KLiBaCaH6 [F-43m]
functional: an estimate of Ce³⁺'s light (r²SCAN+U ΔSCF and a learned potential's force constants, scaled to measurement)
remark: in a strongly distorted host
estimated Ce³⁺ 5d–4f photoluminescence (PL) energy: 1.33 eV

Rb2NaYH6 [Fm-3m]
functional: an estimate of Ce³⁺'s light (r²SCAN+U ΔSCF and a learned potential's force constants, scaled to measurement)
estimated Ce³⁺ 5d–4f photoluminescence (PL) energy: 1.91 eV